{"formula": "stannite Cu2HgGeS4", "sg": "I-42m", "case": "-3% biaxial strain in the (110) plane, other dimensions held", "xc": "DFT-HSE06", "computed energy band gap [eV]": 1.26, "measured": "unstrained Cu2HgGeS4 (high-temperature orthorhombic, Pmn21): band gap 1.6 eV"}
{"formula": "Ta4C3P", "sg": "R-3m", "case": "cell parameters taken from Zr4C3P", "xc": "DFT-PBEsol", "computed energy band gap [eV]": 0.00}
{"formula": "Al4Ni5Mo", "sg": "P4/mmm", "case": "+1.5% equibiaxial strain in (001), other strain components zero", "xc": "DFT-HSE06", "computed energy band gap [eV]": 0.00}
{"formula": "Pt3Fe5", "sg": "I-4m2", "case": "1.5 GPa", "xc": "DFT-PBEsol", "computed energy band gap [eV]": 0.00}
{"formula": "AgHg2InSe2S2", "sg": "Cm", "xc": "DFT-PBEsol", "computed energy band gap [eV]": 0.00}
{"formula": "Zr2B3", "sg": "Cmcm", "case": "uniaxially strained by -1% along [001]", "xc": "HISS", "computed energy band gap [eV]": 0.00}
{"formula": "Pb2H7NS", "sg": "Cc", "xc": "DFT-HSE06", "computed energy band gap [eV]": 2.08}
{"formula": "2H-niobium diselenide", "sg": "P6_3/mmc", "case": "uniaxially strained by +3% along [1-100]", "xc": "DFT (LDA)", "computed energy band gap [eV]": 0.00, "measured": "unstrained NbSe2 (P63/mmc): band gap 0 eV (a metal, no gap)"}
{"formula": "Cd2Pb2SSe3", "sg": "R3m", "xc": "DFT-HSE06", "computed energy band gap [eV]": 1.39}
{"formula": "Ga2In2P3As", "sg": "Cc", "xc": "evGW@r2SCAN", "computed energy band gap [eV]": 1.49}
{"formula": "Cu3K2RbP2", "sg": "R-3m", "case": "uniaxially strained by +0.75% along [11-20]", "xc": "DFT-HSE06", "computed energy band gap [eV]": 2.06}
{"formula": "Sn3Au3CuAg", "sg": "P3m1", "case": "ε_biax = +1.5% in the (10-10) plane", "xc": "DFT-PBEsol", "computed energy band gap [eV]": 0.00}
{"formula": "MoSr2CdO5", "sg": "Immm", "xc": "DFT-PBEsol", "computed energy band gap [eV]": 0.57}
{"formula": "C22H24Se4", "sg": "P-1", "xc": "DD-r2SCANH", "computed energy band gap [eV]": 3.36}
{"formula": "wurtzite InP", "sg": "P63mc", "case": "+1.5% shear strain between [0001] and [1-100]", "xc": "DFT-HSE06", "computed energy band gap [eV]": 1.46, "measured": "InP (P63mc): band gap 1.42 eV (nanostructure, 300 K, photoluminescence)"}
{"formula": "Mo3W3Si2", "sg": "R32", "case": "+2% biaxial strain in the (0001) plane, other dimensions held", "xc": "DFT-PBEsol", "computed energy band gap [eV]": 0.00}
{"formula": "Ta2PbKO6", "sg": "Fm-3m", "case": "uniaxially strained by +2% along [110]", "xc": "DFT-HSE06", "computed energy band gap [eV]": 0.00}
{"formula": "Cu2AgFe", "sg": "I-4m2", "xc": "DFT-HSE06", "computed energy band gap [eV]": 0.00}
{"formula": "HfSe", "sg": "Cmcm", "xc": "DFT-PBEsol", "computed energy band gap [eV]": 0.00}
{"formula": "Pt4GeTe5", "sg": "R-3m", "case": "+2.4% equibiaxial strain in (11-20), other strain components zero", "xc": "DFT-HSE06", "computed energy band gap [eV]": 0.00}
{"formula": "Cs2MoI3Br3", "sg": "P-3m1", "case": "+2% biaxial strain in the (0001) plane, other dimensions held", "xc": "DFT-r2SCAN", "computed energy band gap [eV]": 0.00}
{"formula": "Ga2Mn3NbC2", "sg": "P3m1", "case": "moments aligned ferromagnetically", "xc": "DFT-r2SCAN", "computed energy band gap [eV]": 0.00}
{"formula": "GaAl", "sg": "Cmcm", "xc": "DFT (LDA)", "computed energy band gap [eV]": 0.00}
{"formula": "Ag2HgGeS4", "sg": "I-42m", "xc": "r2SCANh", "computed energy band gap [eV]": 1.17}
{"formula": "MoTi2CN2", "sg": "I4mm", "case": "8 GPa", "xc": "DFT-r2SCAN", "computed energy band gap [eV]": 0.00}
{"formula": "C6H4N2O4", "sg": "P2_1/c", "case": "4.5 GPa", "xc": "r2SCAN+D3(BJ)", "computed energy band gap [eV]": 2.24}
{"formula": "FrKLuAgCl6", "sg": "F-43m", "xc": "DFT-HSE06", "computed energy band gap [eV]": 5.03}
{"formula": "V2Hf3C3N2", "sg": "I4/mmm", "xc": "vdW-DF3-opt1", "computed energy band gap [eV]": 0.00}
{"formula": "Pb2AcNaS4", "sg": "Cccm", "xc": "r2SCANh", "computed energy band gap [eV]": 2.24}
{"formula": "KTlAu2I4", "sg": "I222", "xc": "LC-ωPBE", "computed energy band gap [eV]": 8.04}
{"formula": "CdFeMn", "sg": "Pnma", "case": "cell parameters taken from MnFeGa", "xc": "DFT-PBEsol", "remark": "doubtful", "computed energy band gap [eV]": 0.00}
{"formula": "barium cuprate", "sg": "P4/nmm", "xc": "PBEsol+SOC", "computed energy band gap [eV]": 0.00}